Calculated properties

| crystal | space group | measured | functional | cell volume per atom [Å^3/atom] |
|---|---|---|---|---|
| TlPb3Te4 | Pm-3m | - | DFT (r2SCAN) | 34.4 |
| HfLu₃O₁₂V₄ | Pm | - | DFT (r2SCAN) | 10.8 |
| B₂N₄Zn₃ | R3̄m | - | hybrid DFT (HSE06) | 12.6 |
| IrPd2Al2Sb | P4/nmm | - | DFT (PBEsol) | 16.3 |
| B₈BiNb₇O₃₂ | I4̄2m | - | r2SCANh | 8.9 |
| O₅PdSr₄ | I4/m | - | r2SCAN+rVV10 | 15.7 |
| RbNa2In(PO4)2 | P-3 | - | r2SCAN+rVV10 | 13.0 |
| AlBeCuN₅PSi | C222₁ | - | DFT (r2SCAN) | 9.2 |
| hexagonal boron nitride | - | volume = 9.04 Å³/atom (diffraction) | HSE06+D3 | 8.8 |
| F₁₂PdV₂ | R3̄ | - | r2SCAN+U+rVV10 | 12.3 |
| CaGeMn₂Na₂O₁₂V₂ | I4₁/acd | - | DFT (r2SCAN) | 11.6 |
| Ba₃₂CuF₁₆O₄₈Y₁₅ | Cm | - | DFT (r2SCAN) | 18.4 |
| CsNb16Si4Te16 | C2/m | - | r2SCAN+rVV10 | 26.9 |
| C₂Hf₃N₃Ti₃ | Cm | - | DFT (r2SCAN) | 11.9 |
| N₅OZr₆ | C2/m | - | DFT (r2SCAN) | 12.1 |
| Mg₈O₃₂S₇U | Cmm2 | - | r2SCAN0 | 11.2 |